Computed values

Q: What does AM05 give for phenakite (Be2SiO4)?
A: The length of lattice vector a is 12.520 angstrom and the lattice parameter c is 8.270 angstrom.
In experiments on Be2SiO4 (R-3), a = 12.45, c = 8.23 Å (phenakite).

Q: What does revTPSS give for CuBaSF (space group P4/nmm, no. 129)?
A: The length of lattice vector a is 4.074 angstrom and the lattice parameter c is 9.006 angstrom.
Experiment gives CuBaSF (P4/nmm) a = 4.123, c = 9.033 Å.